Formula & Space group & System & experiment & Theory & Remark & Result \\
\hline
rhombohedral CaGe2P2 & No. 166 & 2D form, 2 layers thick & - & r²SCAN+rVV10 & doubtful & work function 3.87 eV \\
RbGeVCl6 & P312 & neutral Ge interstitial, 27-atom cell & - & HSEsol & - & theoretical widest gap near the Fermi level 2.384 eV; theoretical gap between filled and empty levels 0.286 eV; net spin moment of the cell 8 μB; largest spin moment on one atom 2.504 μB \\
tetragonal AgCd2GaSe4 & No. 121 & (100) facet, d_slab = 15.0 Å & - & HSE06 & - & mean distance to the nearest neighbour 2.483 Å; distance between the film's outermost nuclei 15.47 Å; shortest distance between two atoms 2.346 Å \\
tetragonal Sr2Rh4GeSb3 & No. 115 & - & - & SCAN+rVV10 & - & density of states within about 0.4 eV of the Fermi level 0.587 states/eV per atom \\
tetragonal Zn2SiO4 & No. 121 & (101) facet, d_slab = 8.1 Å & - & LDA & doubtful: it includes the strain energy of another functional's geometry & surface energy 0.79 J/m2 \\
rhombohedral RuCo6 & No. 148 & - & - & HSE06 & - & magnetic moment 1.85 μB/atom \\
monoclinic Ba3Hf2ZrP6 & No. 12 & - & - & r²SCAN & - & formation energy -1.34 eV/atom \\
tetragonal Pd4Zn2GaSn & No. 123 & neutral Sn-on-Pd antisite (Sn_Pd), supercell of 32 atoms & - & r²SCAN+SOC & - & density of states within about 0.4 eV of the Fermi level 0.319 states/eV per atom \\
orthorhombic NiCo2Ge2 & No. 51 & Au on the Co site (Au_Co) (10-fold site), 1/12 substitution & - & PBEsol & doubtful & net spin moment of the cell 0.925 μB \\
tetragonal Sc3Pt2In & No. 123 & - & - & PBEsol & - & bulk modulus 90 GPa \\
hexagonal HgO & - & Pd on the Hg site (Pd_Hg), 1/12 substitution & undoped HgO (Pnma): band gap 1.9 eV (powder) & HSE06 & - & theoretical widest gap near the Fermi level 1.632 eV; theoretical gap between filled and empty levels 1.632 eV \\
orthorhombic ScNiSi3 & No. 65 & - & - & HSE06 & doubtful: it includes the strain energy of another functional's geometry & formation energy -0.67 eV/atom \\